Calculated properties

NbRu4Zn2Ge (space group P4/mmm) was studied in AM05, where its average volume per atom equals 13.7 Å^3/atom. Within r2SCAN, Ge2N2O (space group Cmc21) (uniaxial strain ε = -1% along [010]) is found to have an average volume per atom of 13.7 Å^3/atom. As measured, unstrained Ge2N2O (Cmc21) has a volume of 13.68 Å³/atom (diffraction). Lu2BiAsO8 (space group C2) was studied in PET-OMat-S (machine-learned potential), where its average volume per atom equals 12.3 Å^3/atom. Within GFN1-xTB (tight binding), zinc blende indium nitride (+1.6% biaxial strain parallel to (001)) is found to have an average volume per atom of 17.7 Å^3/atom. When unstrained InN (P63mc) is measured, the volume is 15.39 Å³/atom (diffraction).